Computed values

Compound, Symmetry, observed, Theory, Remark, Cell volume per atom [Å^3/atom]
Ti3InAl2, P4/mmm, -, DFT (PBEsol), -, 16.6
Hf2PdCu2, P4/mbm, -, SevenNet-l3i5 (machine-learned potential), doubtful: it relaxed to a cell whose proportions differ from the given one's by over 8%, 16.5
Cd4ZnS4Te, R3m, -, hybrid DFT (HSE06), -, 26.1
Ir4Rh5, I4/mmm, -, DFT (r2SCAN), -, 13.9
MnFe2Ni, P4mm, -, MEAM (force field), -, 11.8
Nb2RuAl3, P6_3/mmc, -, DFT (r2SCAN), -, 15.5
Pd6ZnIn5, C2/m, -, MACE-MPA-0 (machine-learned potential), -, 17.3
Rb2KNb3O9, P3m1, -, MACE-MPA-0 (machine-learned potential), -, 14.2
Rb2InBiI6, Fm-3m, -, hybrid DFT (HSE06), -, 49.8
CsSnSe3, P-1, -, hybrid DFT (HSE06), -, 37.5
ZnTe, Pmmn, ZnTe (F-43m): volume 28.22 Å³/atom (diffraction), bond-order (force field), doubtful: it relaxed to a cell whose proportions differ from the given one's by over 8%, 30.8
InSe2, C2/m, -, rVV10, -, 27.2